PBEsol predicts that TiSiC2 [P3m1] has an elastic tensor component C33 of 361.1 GPa, an elastic tensor component C44 of 45.62 GPa, a ν (Hill average) of 0.317, a longitudinal acoustic velocity (polycrystalline average) of 9.152 km/s, a transverse acoustic velocity vT in polycrystalline form of 4.742 km/s and an elastic-constant Debye temperature TD of 698.0 K. Experiment gives unstrained NaAgO (I-4m2) a volume of 17.37 Å³/atom (diffraction). PBEsol predicts that NaAgO [F-43m] (-2% equibiaxial strain in (001)) has an atomic volume of 14 Å^3/atom. PBE predicts that TaVCo4 [F-43m] (on the lattice of TaNbCo4) (remark: doubtful) has a max. atomic spin moment ms of 0.342 μB. As measured, SiC (3C, F-43m) has a smallest direct gap of 6.0 eV (298 K). HSE06@PBE predicts that 14H-SiC [P3m1] has a theoretical lowest direct band-gap energy E_dir of 3.985 eV.